DFT results

LDA predicts that hexagonal IrCu(11$\bar{2}$0) in No. 187 (5.3 Å film) has a workfunction of 5.36 eV.

LDA predicts that β-antimony dioxide(001) (6.5 Å film) has a workfunction of 5.50 eV.

GGA-PBEsol gives a Te-on-Cl substitution in a sheet of PbCl$_2$ (plumbous chloride) (12.5% Te) (remark: doubtful) a workfunction of 6.37 eV.

GGA-PBE predicts that alpha-diplatinum silicide(100) (4.0 Å film) has a workfunction of 5.36 eV. Measurements on Pt2Si (I4/mmm) find a work function of 5.6 eV.

GGA-PBE gives WC-type niobium(III) nitride(11$\bar{2}$0) in No. 187 (4.4 Å film) a workfunction of 3.82 eV. In the lab, NbN (phase not stated) shows a work function of 3.92 eV.

optB88-vdW predicts that a (010) surface slab of TiMo (about 12 Å thick ({110} on the underlying cubic axes)) has a workfunction of 4.19 eV.

GGA-PBEsol predicts that the (100) surface of TaNbAsP in Imm2 (6.7 Å film) has a workfunction of 4.81 eV.

rev-vdW-DF2 predicts that a nanosheet of trigonal Ge$_2$PbC$_3$ in No. 156 (2 layers) (remark: doubtful) has a workfunction of 4.25 eV.

GGA-PBEsol gives a (0001) film of FeRu3 (about 8 Å thick, with Rh for the outermost Fe) (remark: doubtful) a workfunction of 5.24 eV.

r²SCAN predicts that the (10-10) surface of Fe2P-type Pt2Ge in P-62m (11.8 Å film) has a workfunction of 5.11 eV.

LDA predicts that a nanosheet of tetragonal CuSe (cupric selenide) in No. 129 (3 layers) has a workfunction of 5.76 eV.

GGA-PBE predicts that tetragonal Ti$_2$NbN$_3$(001) in No. 139 (12.8 Å film) has a workfunction of 3.23 eV.

LDA gives a (100)-oriented surface of tetragonal Zr$_2$Si (dizirconium silicide) in No. 140 (6.6 Å film) a workfunction of 3.05 eV.

GGA-PBE gives orthorhombic Ti$_2$ZnSi(110) in No. 47 (9.0 Å film) a workfunction of 4.48 eV.

GGA-PBE predicts that trigonal CoCuAl(11$\bar{2}$0) in No. 156 (4.0 Å film) has a workfunction of 4.30 eV.

LDA predicts that a sheet of 3R-NbS2 in R3m (1 layer) has a workfunction of 6.32 eV.

GGA-PBE gives orthorhombic PdNiSi$_2$(100) in No. 31 (8.5 Å film) a workfunction of 4.76 eV.

GGA-PBE predicts that orthorhombic TiPtSi$_2$(100) in No. 31 (7.1 Å film) has a workfunction of 3.79 eV.

LDA gives monoclinic Na$_6$ZnSn$_2$(010) in No. 12 (10.9 Å film) (remark: doubtful) a workfunction of 3.38 eV.

PBE+D3 predicts that delta′-LiAl$_3$(111) (7.0 Å film) has a workfunction of 4.23 eV.

GGA-PBE predicts that tetragonal TiTaO$_4$(100) in No. 119 (5.9 Å film) has a workfunction of 3.47 eV.

GGA-PBEsol gives C40 vanadium disilicide(0001) in No. 180 (6.3 Å film) a workfunction of 4.21 eV. As measured, VSi2 (P6422) has a work function of 4.63 eV (photoemission in ultrahigh vacuum).

revPBE predicts that monoclinic Co$_3$NiSi$_2$(010) in No. 11 (7.3 Å film) has a workfunction of 4.56 eV.

rev-vdW-DF2 gives the (10-10) surface of TiSe in P63/mmc (11.6 Å film) a workfunction of 4.15 eV.

LDA gives a (100) surface slab of ordered Hg$_{0.5}$Zn$_{0.5}$F$_2$ (about 10 Å thick ({110} on the underlying tetragonal axes), with Br for the outermost F) a workfunction of 6.13 eV.

PBE+D3(BJ) gives a nanosheet of rhombohedral AuBiAsCl in No. 160 (2 layers) (remark: doubtful) a workfunction of 4.94 eV.

GGA-PBE gives monoclinic ordered PtSe$_{0.5}$Te$_{1.5}$(010) in No. 8 (8.0 Å film) a workfunction of 4.86 eV.

GGA-PBE gives L12-ordered PtFe$_3$(111) (4.3 Å film) a workfunction of 4.76 eV.

GGA-PBE gives hcp nickel(0001) (6.1 Å film) a workfunction of 5.08 eV. In experiments on Ni (Fm-3m), the work function is 5.2 eV.

GGA-PBEsol gives a (10$\bar{1}$0)-oriented surface of hexagonal AuS (gold monosulfide) in No. 186 (6.6 Å film) a workfunction of 5.76 eV.

rev-vdW-DF2 gives a neutral Se vacancy (site 3 of 4) in a sheet of GeSb2Se4 (28-atom cell) (remark: doubtful) a workfunction of 4.90 eV.

GGA-PBE gives B20-type manganese monogermanide(001) (9.5 Å film) a workfunction of 4.33 eV.